{"compound": "Na3PS4", "space_group": "#31", "method": "r²SCAN+D3(BJ)", "V/N [Å³/atom]": 25.1, "observed": "Na3PS4 (P-421c): volume 21.44 Å³/atom (300 K, diffraction)"}